Calculated properties

Y2NiZnSi2 (Pmm2), at 7.5 GPa by PET-OMat-S (machine-learned potential) (remark: doubtful: it relaxed to a cell whose proportions differ from the given one's by over 8%) → V/N 17.3 Å^3/atom
TlK2InCl4 (P2/m) by r2SCAN+rVV10 → V/N 31.2 Å^3/atom
CaSn3Se4 (Cmmm) by CAM-B3LYP → V/N 28.2 Å^3/atom
Ga4NP2As (P-4m2) by PET-OMat-S (machine-learned potential) → V/N 18.9 Å^3/atom
Fe7Co (Im-3m) by r2SCAN → V/N 11.6 Å^3/atom
Cd4Zn3S5Te2 (R3m), at 4.5 GPa by r2SCAN → V/N 23.6 Å^3/atom
rhombohedral BaBiO3 (R-3) by PET-OMAD-S (machine-learned potential) → V/N 16.4 Å^3/atom [lab value: volume 16.52 Å³/atom (diffraction)]
CoIr3Sb4Te4 (R3) by SevenNet-0 (machine-learned potential) → V/N 22.4 Å^3/atom
PbSi3CGe3 (Pmm2) by LDA → V/N 19.8 Å^3/atom
Mg2YAu2 (I4/mmm) by LAK → V/N 22.0 Å^3/atom
SnS3 (P4/mmm) by LDA → V/N 19.5 Å^3/atom
Mn4Zn3GaSi4 (Amm2) by HSE06 (remark: doubtful) → V/N 15.8 Å^3/atom
ordered CSi0.5Ge1.5 (Imm2) by GFN1-xTB (tight binding) → V/N 16.1 Å^3/atom
Ti4IrAu (P4/mmm) by TM → V/N 16.0 Å^3/atom
BaMg2Cu2 (I4/mmm), +0.75% uniaxial strain along [001] by HSE06 → V/N 24.6 Å^3/atom
ordered In0.6Ga0.4As (R3m), +1.5% biaxial strain parallel to (0001) by PBEsol → V/N 26.5 Å^3/atom
ScCoNi2B2 (Cccm) by HSE06 → V/N 10.1 Å^3/atom
InSbS3 (C2/m) by HSE06+D3(BJ) → V/N 23.1 Å^3/atom
BaAg2S2 (I41/amd) by vdW-DF → V/N 28.5 Å^3/atom [lab value: BaAg2S2 (P-3m1): volume 23.97 Å³/atom (diffraction)]
PbPdPt2O6 (Cmmm) by HSE06 → V/N 12.3 Å^3/atom
ordered Sn0.5Si0.5O2 (Cmmm), -4.5% biaxial strain parallel to (001) by LDA → V/N 9.3 Å^3/atom
InGa3P2As2 (P3m1) by PBEsol → V/N 22.6 Å^3/atom
CaMg2BiAs (P3m1) by PBEsol → V/N 26.1 Å^3/atom
Si2CGe (Pmn2_1), +1.2% uniaxial deformation along [010] by HSE06 → V/N 14.8 Å^3/atom